Pd₃Ag₁₃ (space group Amm2, orthorhombic), substitutional gold on the silver site (Au_Ag) (site 4 of 7), 1-in-26 replacement by SevenNet-0 (machine-learned potential) -> substitution energy -0.17 eV
Sc₂InN₃ (space group P4/mmm, tetragonal), neutral vacancy on the indium sublattice (V_In), supercell of 48 atoms by r2SCAN meta-GGA -> mean outward shift of the defect site's first shell of neighbours 0.102 Å, largest shift of a host atom 0.116 Å
zeta′-Au₅Sn, substitutional manganese on the gold site (Mn_Au) (next to 9 Au and 3 Sn), 1-in-20 replacement by TASK -> spin polarisation near the Fermi level -8.63 %, largest spin moment on one atom 4.437 μB
SrPt₃ (space group R3̄m, rhombohedral), neutral vacancy on the platinum sublattice (V_Pt) (site 1 of 3), supercell of 36 atoms by HSE06 hybrid DFT -> density of states within about 0.4 eV of the Fermi level 0.457 states/eV per atom
NbInS₂ (space group P6̄m2, hexagonal), (112̄0) face, film thickness 4.9 Å by r2SCAN meta-GGA -> density of states within about 0.2 eV of the Fermi level 0.297 states/eV per atom
osmium tetrabromide (space group Cmmm, orthorhombic), substitutional antimony on the osmium site (Sb_Os), 1-in-6 replacement by r2SCAN+rVV10 (remark: doubtful: the moment doesn't fit the electron count, so bands are partly filled on this k-mesh) -> net spin moment of the cell 2.332 μB, largest spin moment on one atom 1.425 μB
BaGa₃ (space group P6₃/mmc, hexagonal), (101̄1) face, film thickness 10.9 Å by HSE06 hybrid DFT -> density of states within about 0.2 eV of the Fermi level 0.374 states/eV per atom
RuRhCr₂P₄ (space group Pm, monoclinic) by HSE06 hybrid DFT (remark: not the ground state; doubtful: the cell isn't fully relaxed) -> volume 13.5 Å³ per atom
MgAg₂TiS₄ (space group I4̄, tetragonal) by DFT-LDA (remark: doubtful: it includes the strain energy of another functional's geometry) -> energy of formation -0.91 eV per atom
iron disilicide (space group Cmce, orthorhombic), substitutional iridium on the silicon site (Ir_Si) (site 2 of 2), 1-in-16 replacement by r2SCAN meta-GGA (remark: doubtful) -> lattice constant a 9.931 Å, lattice constant b 7.747 Å, lattice constant c 7.814 Å, mean distance from the doped site to its 9 nearest neighbours 2.494 Å, change in volume per atom 2.506 %
Ra2PdO3 (space group Immm) by HSE06 hybrid DFT -> calculated smallest direct gap 2.077 eV
AgBiSF₂ (space group Cmcm, orthorhombic), substitutional phosphorus on the sulfur site (P_S), 1-in-6 replacement by r2SCAN+D3(BJ) -> net spin moment of the cell 1 μB, largest spin moment on one atom 0.390 μB
Pb2GeBr6 (space group P-31m) by r2SCAN+rVV10 -> mean electron mass 0.39 electron masses
ZrTi₂InB (space group P2/m, monoclinic) by GAM -> density of states within about 0.4 eV of the Fermi level 0.655 states/eV per atom
Mg₅LaAg₄ (space group P4/mmm, tetragonal) by r2SCAN+D3(BJ)+SOC -> density of states within about 0.2 eV of the Fermi level 0.470 states/eV per atom
YZr₂Pt₉ (space group P4/mmm, tetragonal), neutral vacancy on the platinum sublattice (V_Pt) (site 1 of 4), 24-atom supercell, elemental reference states by r2SCAN meta-GGA -> defect formation energy 1.95 eV
titanium diselenide (space group Fd3̄m, cubic), (001) face, film thickness 10.0 Å by HSE06 hybrid DFT -> calculated smallest direct gap 0.627 eV [measured: TiSe2 (P-3c1): band gap = 0.11 eV (film, 2 layers, 10 K, ARPES)]
WNi₂ (space group P6/mmm, hexagonal) by MEAM (force field) -> volume 11.8 Å³ per atom
Ti₄Nb₂CN₅ (space group C2/m, monoclinic), substitutional oxygen on the nitrogen site (O_N) (site 3 of 3), 1-in-15 replacement by r2SCAN meta-GGA -> substitution energy -1.73 eV
B5As3Sb2 (space group C2) by DFT-LDA (remark: doubtful: it includes the strain energy of another functional's geometry) -> energy of formation 0.16 eV per atom
Sc₄RhInGa₂ (space group R3̄m, rhombohedral), (112̄0) face, film thickness 9.5 Å by HSE06 hybrid DFT -> work function 3.57 eV
BaAgSb (space group P6₃/mmc, hexagonal), substitutional nickel on the silver site (Ni_Ag), 1-in-8 replacement by r2SCAN meta-GGA -> substitution energy 0.89 eV
MgZnTe2 (space group Pna21), (010) surface, 13.3 Å film by PBEsol+D3(BJ) -> electron affinity 3.09 eV
YInO3 (space group P63cm), P substituting for O (site 3 of 4), 1 in 18 by r2SCAN meta-GGA -> substitution energy 7.30 eV